formula & symmetry & system & method & remark & result & lab value \\
\hline
CuAu-ordered GaP$_{0.5}$As$_{0.5}$ & - & - & DFT (LDA) & - & ΔE relative to the R3m configuration -1.680 meV/atom & - \\
VMnNaO$_5$ & Pmn2$_1$ & - & PBE+U & - & E$_{form}$ -2.02 eV/atom & - \\
MoW$_2$N$_3$ & Imm2 & +1.2% biaxial strain in the (001) plane & DFT (r2SCAN) & - & longest center-to-vertex distance in the W coordination polyhedron 2.231 Å; strain along the (001) plane normal -0.825 % & - \\
BaPdO2 & P4/mmm & - & DFT (r2SCAN) & doubtful & density of states within about 0.2 eV of the Fermi energy 0.416 states/eV per atom & - \\
GeS$_2$ (germanium disulfide) & Pa$\bar{3}$ & - & PBE+D3(BJ) & - & volume 17.7 Å^3/atom & GeS2 (I-42d): volume 22.88 Å³/atom (diffraction) \\
FeCo2 & I4/mmm & - & DFT (PBE) & - & volume 11.2 Å^3/atom & - \\
SnZn$_2$GeO$_6$ & R3 & +2% biaxial strain in the (0001) plane, other dimensions held & HSE06@PBE & - & computed band gap E$_g$ 3.02 eV & - \\
Ga$_3$In$_3$N$_4$Sb$_2$ & P3m1 & - & PET-OMat-S (machine-learned potential) & - & E$_{form}$ 0.02 eV/atom & - \\
ZnCdNI & R3m & on the lattice of MgZnNI & DFT (r2SCAN) & - & density of states within about 0.2 eV of the Fermi energy 0.064 states/eV per atom & - \\
Ga$_4$GeTe$_7$ & P$\bar{3}$m1 & on the lattice of Sc4GeTe7 & rev-vdW-DF2 & - & computed band gap E$_g$ 0.00 eV & - \\
WMoO6 & Imma & - & rev-vdW-DF2 & doubtful: the gap is so narrow that the bands may be crossed or inverted & computed band gap E$_g$ 0.07 eV & - \\
Al$_3$Cr & Pm$\bar{3}$m & on the lattice of CrIr3 & DFT (PBEsol) & - & lowest optical-branch frequency at the BZ center (negative for an imaginary mode) 258.9 cm-1 & - \\
ordered GeS$_{0.5}$Se$_{1.5}$ & P$\bar{3}$m1 & - & PBE+D3(BJ) & - & volume 21.6 Å^3/atom & - \\
ordered Sn$_{0.375}$Si$_{0.125}$Ge$_{0.5}$ & P$\bar{4}$3m & -1.2% biaxial strain in the (001) plane & DFT (PBEsol) & - & D$_{calc}$ 5.355 g/cc; average nearest-neighbor distance 2.505 Å; shortest Si–X distance (X in the first shell) 2.438 Å; longest center-to-vertex distance in the Si coordination polyhedron 2.438 Å; strain along the (001) plane normal 1.079 % & - \\
Sn$_2$Ag$_3$Ni$_3$ & P$\bar{4}$m2 & -3% biaxial strain in the (110) plane & DFT (LDA) & - & density of states within about 0.2 eV of the Fermi energy 0.496 states/eV per atom; E(ε) − E(0) 5.263 meV/atom; ⟨σ$_∥$⟩ (tension positive) -1.589 GPa & - \\
cubic manganese hexafluorozirconate & Fm$\bar{3}$m & - & PET-OMat-S (machine-learned potential) & - & volume 18.0 Å^3/atom & - \\
Zr2SiGeO8 & Pmmm & - & rigid-ion Morse (force field) & - & volume 11.0 Å^3/atom & - \\
BiGaRu$_2$ & P2$_1$ & - & PET-OMAD-S (machine-learned potential) & - & volume 16.4 Å^3/atom & - \\
AlInZnO$_4$ & Imma & +1.12% shear strain between [100] and [001] & DFT (r2SCAN) & doubtful & directionally averaged hole effective mass (harmonic mean) 1.552 m0 & - \\
HfZrTi2Se8 & Pm & - & DFT (PBE) & - & computed smallest direct gap 0.207 eV & - \\
TiZrBa$_2$O$_6$ & P4/mmm & - & DFT (PBE) & - & electron effective mass 0.63 m0 & - \\
TlFeLaO$_4$ & Cmme & - & PBE+U & - & volume 14.2 Å^3/atom & - \\
orthorhombic tridymite (silica) & C222$_1$ & +2% uniaxial strain along [010], other dimensions held & PBE+D3 & doubtful & directionally averaged hole effective mass (harmonic mean) 2.629 m0 & - \\
MoSiC$_2$ & Pm & Pm order with 50% unlike pairs & DFT (PBE) & - & density of states within about 0.4 eV of the Fermi energy 0.490 states/eV per atom; ΔE relative to the R3m configuration 0.010 meV/atom & - \\
AlLaSi & I4$_1$md & - & DFT (LDA) & - & E$_{form}$ -0.70 eV/atom & - \\
Cu5FBr4 & I4/mmm & - & GFN1-xTB (tight binding) & - & elastic constant C$_{33}$ 112.8 GPa; elastic constant C$_{44}$ 1.98 GPa; ν (Hill average) 0.441 & - \\
NiPt$_2$Re & P4/mmm & on the lattice of FePt2Ni & DFT (PBEsol) & - & density of states within about 0.2 eV of the Fermi energy 1.374 states/eV per atom; largest local spin magnetic moment μ$_{spin}$ 0.000 μB; directionally averaged bare plasma frequency 6.481 eV; ħω_p,ab 6.391 eV; Drude plasma energy ħω_p along the c axis 6.659 eV; (ρλ)_avg over directions 4.874 10⁻¹⁶ Ω m² & - \\
Cu$_4$AgAs$_3$S$_4$ & Pm & at 4 GPa & DFT (PBE) & - & a 5.176 Å; unit-cell parameter b 3.783 Å; c-axis lattice parameter 11.43 Å; D$_{calc}$ 5.349 g/cc; average nearest-neighbor distance 2.269 Å; shortest S–X distance (X in the first shell) 2.204 Å & - \\
ordered Ta$_{0.5}$Nb$_{0.5}$C & R$\bar{3}$m & -3% biaxial strain in the (0001) plane & r2SCAN+D3(BJ) & - & density of states within about 0.2 eV of the Fermi energy 0.316 states/eV per atom; mean Fermi speed 8.078 10⁵ m/s; E(ε) − E(0) 42.85 meV/atom; ⟨σ$_∥$⟩ (tension positive) -21.67 GPa & - \\
Gd$_3$LaS$_6$ & P3m1 & - & RPBE+U & - & directionally averaged hole effective mass (harmonic mean) 0.421 m0; largest local spin magnetic moment μ$_{spin}$ 6.855 μB & - \\
VZr$_3$O$_8$ & Pm$\bar{3}$m & at 8 GPa & DFT (PBEsol) & - & density of states within about 0.4 eV of the Fermi energy 0.210 states/eV per atom; spin polarisation near the Fermi level 99.88 %; largest local spin magnetic moment μ$_{spin}$ 0.901 μB & - \\
NbRhBa$_3$O$_7$ & I4mm & - & DFT (PBEsol) & - & computed band gap E$_g$ 0.00 eV & - \\